Computed values

Within r²SCANh, Be₁₃C₅N₂ [C2, #5] is found to have a cell volume per atom of 6.7 Å3/atom.

CuAu-ordered In₀.₅Ga₀.₅Sb was studied in r²SCAN+rVV10, where its cell volume per atom equals 31.5 Å3/atom.

Within r²SCAN+rVV10, Cs₃CaSn₂Br₉ [P-3c1, #165] is found to have a cell volume per atom of 37.6 Å3/atom.

Within r²SCAN, Ca₈Au₃Si₁₂ [Amm2, #38] is found to have a cell volume per atom of 21.8 Å3/atom.

ZnBe₄Se₄S [P2₁, #4] was studied in r²SCAN+rVV10, where its cell volume per atom equals 17.4 Å3/atom.

Within r²SCAN+rVV10, Th2BiSe [R-3m] is found to have a cell volume per atom of 29.8 Å3/atom.

KBa₃Ir₆O₁₉ [R3, #146] was studied in r²SCAN, where its cell volume per atom equals 14.4 Å3/atom.

Within r²SCAN, Ta₃Co₂₀B₆ [Fm-3m, #225] is found to have a cell volume per atom of 10.0 Å3/atom.

Within r²SCAN+rVV10, NaMoAs [P6₃/m, #176] is found to have a cell volume per atom of 23.2 Å3/atom.

Sn2SbTe [R3m] was studied in r²SCAN+rVV10, where its cell volume per atom equals 32.9 Å3/atom.

Within r²SCAN, Co₃Si [Cmcm, #63] is found to have a cell volume per atom of 10.5 Å3/atom.

IrGa₃₂As₇P₂₄ [P-43m, #215] was studied in r²SCANh, where its cell volume per atom equals 20.7 Å3/atom.

Within r²SCAN, KSn₂I₄Cl [Cmcm, #63] is found to have a cell volume per atom of 45.1 Å3/atom.

ZnAlPSe [R3m, #160] was studied in r²SCAN+rVV10, where its cell volume per atom equals 21.3 Å3/atom.

Within r²SCAN, Ca₃SiO₅ [I4/mcm, #140] is found to have a cell volume per atom of 12.2 Å3/atom. Experimentally, Ca3SiO5 (Cm) has a volume of 13.36 Å³/atom (diffraction).

Within r²SCAN+rVV10, PdTe3 [P-3m1] is found to have a cell volume per atom of 26.1 Å3/atom.

Cs₂InGaF₆ [P1, #1] was studied in r²SCAN, where its cell volume per atom equals 20.7 Å3/atom.

sphalerite (ZnS) was studied in r²SCANh, where its cell volume per atom equals 19.6 Å3/atom. In the lab, it shows a volume of 19.78 Å³/atom (diffraction).

Mg₂Ti₁₈Al₄C₁₅ [C2/m, #12] was studied in r²SCAN, where its cell volume per atom equals 12.0 Å3/atom.

LaGdO₃ [Pnma, #62] was studied in r²SCAN, where its cell volume per atom equals 15.8 Å3/atom.

Within r²SCAN+rVV10, Al2VTe4 [R-3m] is found to have a cell volume per atom of 29.9 Å3/atom.

Within r²SCAN, LuScPd [Pnma, #62] is found to have a cell volume per atom of 21.9 Å3/atom.

Mg5Pt11Ge2 [P4/mmm] was studied in r²SCAN, where its cell volume per atom equals 15.8 Å3/atom.

CuGe₂As₃ [Cc, #9] was studied in r²SCAN, where its cell volume per atom equals 22.0 Å3/atom.

In2AlN3 [Cmc21] was studied in r²SCAN+rVV10, where its cell volume per atom equals 13.5 Å3/atom.

Within r²SCAN+U, Rb2Ni2(SO4)3 [P213] is found to have a cell volume per atom of 12.9 Å3/atom.

Within HSE06+D3, chalcopyrite CdSiAs₂ is found to have a cell volume per atom of 23.0 Å3/atom.

Within r²SCAN, LuCo2Si2 [I4/mmm] is found to have a cell volume per atom of 13.9 Å3/atom.

CaNd₃Ru₄O₁₂ [Pm, #6] was studied in r²SCAN, where its cell volume per atom equals 12.0 Å3/atom.

Within r²SCAN+U, Cu₆SnO₈ [Fm-3m, #225] is found to have a cell volume per atom of 12.8 Å3/atom.

Within r²SCAN, Tm₆ZnSb₂ [P-62m, #189] is found to have a cell volume per atom of 26.2 Å3/atom.

Within r²SCAN, CeBC [Cmcm] is found to have a cell volume per atom of 13.6 Å3/atom.